Simulation summary

DFT-PBEsol run on CuCdGe (Ima2, no. 46) finished: lattice constant a = 5.060 Å, lattice constant b = 6.315 Å, lattice constant c = 6.199 Å, density = 8.336 g/cm³, mean distance to the nearest neighbour = 2.615 Å, shortest distance between two atoms = 2.530 Å
DFT-PBE run on HfSiO₄ (F4̄3m, no. 216), (110)-oriented surface, 11.7 Å film finished: surface energy = 1.52 J/m²
HSEsol run on rutile TiO₂ (P4₂/mnm, no. 136), (001)-oriented surface, 5.9 Å film finished: electron affinity = 3.71 eV [experiment: TiO2 (rutile, P42/mnm): electron affinity = 3.9 eV (approximate)]
PBE+D3(BJ) run on Te-I (remark: doubtful) finished: elastic constant C44 = 41.18 GPa, Poisson's ratio (Hill average) = 0.268 [experiment: C44 = 31.8 GPa (single crystal), Poisson's ratio = 0.33 (hexagonal)]
PBEsol+D3(BJ) run on LiGaS2 (Pna21) finished: calculated widest gap near the Fermi level = 3.024 eV, calculated gap between filled and empty levels = 3.024 eV [experiment: band gap = 3.93 eV (300 K, optical absorption)]
HSE03 run on Hg₂SeTe (R3m, no. 160), Vac_Te⁰, 28-atom cell finished: calculated widest gap near the Fermi level = 0.444 eV, calculated gap between filled and empty levels = 0.444 eV
SevenNet-0 (machine-learned potential) run on Ni₃Co₆V₂Ta (R3̄m, no. 166) finished: volume = 11.4 Å³ per atom
PET-OMAD-S (machine-learned potential) run on ZnCd₃Te₄ (P4̄3m, no. 215) finished: volume = 32.6 Å³ per atom
DFT-PBEsol run on antifluorite Rh₂P, (111)-oriented surface, 15.8 Å film finished: mean distance to the nearest neighbour = 2.364 Å, distance between the film's outermost nuclei = 14.11 Å, shortest distance between two atoms = 2.351 Å
PET-MAD-S 1.6 (machine-learned potential) run on Mg₂Zr₃Sr₃ (P4̄m2, no. 115), Vac_Sr⁰ (14-fold site), 32-atom cell, from the pure elements finished: defect formation energy = 0.40 eV
PET-OMAD-S (machine-learned potential) run on Nb₄CN (P2₁/m, no. 11) finished: shear modulus (Hill average) = 64.53 GPa, Young's modulus (Hill average) = 175.1 GPa, Poisson's ratio (Hill average) = 0.357, longitudinal speed of sound in a polycrystal = 5.984 km/s, transverse speed of sound in a polycrystal = 2.823 km/s, elastic Debye temperature = 396.3 K
DFT-PBE run on orthorhombic BaF₂ (Pnma, no. 62) finished: calculated smallest direct gap = 6.870 eV [experiment: BaF2 (Fm-3m): smallest direct gap = 11.0 eV (far-UV reflectance)]
PET-OMAD-S (machine-learned potential) run on HfRhGa (P-62m), (10-10) surface, 12.5 Å film finished: surface energy = 1.99 J/m²
DFT-r2SCAN run on L12 AuPd₃ (Pm3̄m, no. 221) finished: shear modulus (Hill average) = 48.28 GPa, Young's modulus (Hill average) = 132.8 GPa, Poisson's ratio (Hill average) = 0.376, longitudinal speed of sound in a polycrystal = 4.202 km/s, transverse speed of sound in a polycrystal = 1.874 km/s, elastic Debye temperature = 252.0 K
DFT-r2SCAN run on GaInCu₂O₄ (Pmma, no. 51), Vac_In⁰, 32-atom cell finished: mean outward shift of the defect site's first shell of neighbours = 0.104 Å, largest shift of a host atom = 0.150 Å
DFT-r2SCAN run on MnFe (Pm3̄m, no. 221) finished: mean Fermi velocity = 3.037 10⁵ m/s, spin polarisation near the Fermi level = -80.13 %, largest spin moment on one atom = 3.469 μB
DFT-PBEsol run on CuPt-ordered GaInSb₂, (112̄0)-oriented surface, 4.5 Å film finished: ionization potential = 4.84 eV
DFT-PBEsol run on rutile-type RuO₂, (001)-oriented surface, 7.7 Å film finished: work function = 4.37 eV [experiment: RuO2 (P42/mnm): work function = 4.8 eV]
HSE06@PBE run on K₂BiAsSnS₆ (P3, no. 143) finished: calculated band gap = 2.14 eV
DFT-r2SCAN run on orthorhombic CaCl₂ (Pnnm, no. 58), (001)-oriented surface, 4.1 Å film finished: surface energy = 0.32 J/m²
DFT-PBEsol run on Y₂LuLaO₆ (Cm, no. 8), (010)-oriented surface, 3.6 Å film finished: electron affinity = 1.88 eV
DFT-r2SCAN run on Na2Cu2TeO6 (C2/m), neutral Cu vacancy, 33-atom cell finished: mean outward shift of the defect site's first shell of neighbours = 0.233 Å, largest shift of a host atom = 0.352 Å
DFT-PBE run on In3Al2As2Sb3 (R3m), (11-20) surface, 4.4 Å film finished: electron affinity = 3.73 eV
r²SCAN+D3(BJ) run on Nb4AsP3 (C2) finished: density of states within about 0.4 eV of the Fermi level = 0.231 states/eV per atom
DFT-PBEsol run on Pb3ZrTi2O9 (Pmm2), neutral O vacancy (site 2 of 6), 30-atom cell, from the pure elements (remark: doubtful: it includes the strain energy of another functional's geometry) finished: defect formation energy = 4.77 eV
DFT-PBEsol run on Cd₃MgO₄ (Amm2, no. 38), (010)-oriented surface, 8.7 Å film finished: electron affinity = 5.39 eV
DFT-PBE run on coloradoite (HgTe) finished: volume = 36.9 Å³ per atom [experiment: volume = 34.01 Å³/atom (diffraction)]
HSE06@PBE run on 2H-WTe₂ (P6₃/mmc, no. 194) finished: calculated band gap = 1.20 eV [experiment: WTe2 (1T', 6-layer polytype): band gap = 0.06 eV (quantum spin Hall monolayer on bilayer graphene/6H-SiC, ARPES)]
PBE+D4 run on orthorhombic SiSe₂, Oᵢ⁰, 36-atom cell, Si-rich (remark: doubtful: it includes the strain energy of another functional's geometry) finished: defect formation energy = -1.30 eV
DFT-PBEsol run on Ni₂Pd₂Co (I4mm, no. 107), (110)-oriented surface, 3.7 Å film finished: net moment = 0.87 μB per atom
DFT-r2SCAN run on CoCs₃F₆ (Fm3̄m, no. 225), (110)-oriented surface, 6.8 Å film (remark: not the ground state) finished: net moment = 0.40 μB per atom
r²SCAN+D3(BJ) run on GaSr₂SbO₆ (I4/m, no. 87), (100)-oriented surface, 8.3 Å film (remark: doubtful: it includes the strain energy of another functional's geometry) finished: surface energy = 1.60 J/m²